First-principles data

HgZnSeTe [P1], P1 ordering, 58% unlike pairs; Stillinger-Weber (force field); volume 28.0 Å³/atom
Y₂Hf₂Ir₃ [R3̄m]; PBEsol; volume 20.4 Å³/atom
Mg₅TeSe₄ [Immm]; r2SCAN; volume 21.6 Å³/atom
PdLi₈ [I4/mmm]; MACE-MPA-0 (machine-learned potential); volume 17.4 Å³/atom
Hf₆NO [R3̄]; r2SCAN; volume 17.2 Å³/atom
LaYO₃ (lanthanum yttriate) [R3̄], at 3 gigapascals; SCAN; volume 15.5 Å³/atom
Ba3SrAu2O [Cmmm]; MACE-MPA-0 (machine-learned potential); volume 34.0 Å³/atom
Mg₂Zn₂S₃Se [R3m]; PBEsol; volume 21.6 Å³/atom
Sr2SI2 [R-3m]; rVV10; volume 36.8 Å³/atom
CuAu-ordered copper indium disulfide, +0.8% isotropic strain within the (001) plane; r2SCAN; volume 21.3 Å³/atom [observed: unstrained CuInS2 (I-42d): volume 21.04 Å³/atom (diffraction)]
BaAuAg [C2/m], -2.25% uniaxial strain along [100]; PBEsol; volume 27.2 Å³/atom
Ta₄AlW₅ [P4/mmm]; r2SCAN; volume 16.5 Å³/atom